Within DFT-r2SCAN, ordered In$_{0.25}$Al$_{0.75}$P$_{0.25}$Sb$_{0.75}$ in Pmm2 is found to have a bulk modulus of 59 GPa.
Within DFT (LDA), Pu$_2$Pt$_2$Sn in P4/mbm is found to have a density of states within about 0.2 eV of the Fermi level of 2.970 states/eV per atom, a spin polarisation near the Fermi level of 85.76 % and a largest spin moment on one atom of 4.606 μB.
MgB$_2$GeO$_6$ in R$\bar{3}$ (+3% [1$\bar{1}$00]/[0001] shear strain) was studied in GW (G0W0 from r2SCAN), where its calculated smallest direct gap equals 7.839 eV.
NiAgIr3 in Cm was studied in DFT-PBEsol, where its density of states within about 0.2 eV of the Fermi level equals 1.254 states/eV per atom.
Within MACE-MPA-0 (machine-learned potential), ScMn$_2$In$_4$ in I4/mmm is found to have an elastic constant C44 of 29.80 GPa, a Poisson's ratio (Hill average) of 0.273, a longitudinal speed of sound in a polycrystal of 3.875 km/s, a transverse speed of sound in a polycrystal of 2.164 km/s and an elastic Debye temperature of 262.1 K.
Within DFT-r2SCAN, PbCu2O2 in I41/amd is found to have a volume of 15.0 Å³/atom. In experiments on PbCu2O2 (C2/c), the volume is 15.08 Å³/atom (diffraction).
Within DFT-r2SCAN, W2Pd2AgAu in Imma is found to have a density of states within about 0.4 eV of the Fermi level of 0.441 states/eV per atom.
Within DFT (LDA), Si$_2$H$_4$O$_2$SSe in Pc is found to have a calculated smallest direct gap of 3.072 eV.
Al$_4$NPAs$_2$ in P$\bar{4}$m2 was studied in HSE12s, where its calculated smallest direct gap equals 1.403 eV.
Within DFT-PBEsol, ordered PbGe$_{0.25}$Si$_{1.75}$ in P3m1 (at 8 GPa) (remark: doubtful: it relaxed to a cell whose proportions differ from the given one's by over 8%) is found to have a density of states within about 0.4 eV of the Fermi level of 0.420 states/eV per atom.
Within SevenNet-l3i5 (machine-learned potential), NbAu6Ag in C2/m is found to have a bulk modulus of 140 GPa.
Within WC, TiNb6Ga in Amm2 is found to have a density of states within about 0.2 eV of the Fermi level of 1.102 states/eV per atom.
Within N12, Sr$_4$GaSi$_3$ in Pmm2 is found to have a formation energy of -0.35 eV/atom.
Hf$_5$Fe$_4$Al in P4/mmm was studied in HISS, where its calculated band gap equals 0.00 eV.
Within DFT-PBEsol, ordered Mg$_{0.25}$Zn$_{0.75}$Se$_{0.75}$Te$_{0.25}$ in Imm2 is found to have a hole mass (harmonic mean over directions) of 0.265 m_e.
Within PET-MAD-S 1.6 (machine-learned potential), a nanosheet of magnesium chloride (MgCl$_2$) (under an in-plane biaxial strain of -0.5%) is found to have a lowest optical phonon at the zone centre (negative if imaginary) of 154.8 cm⁻¹.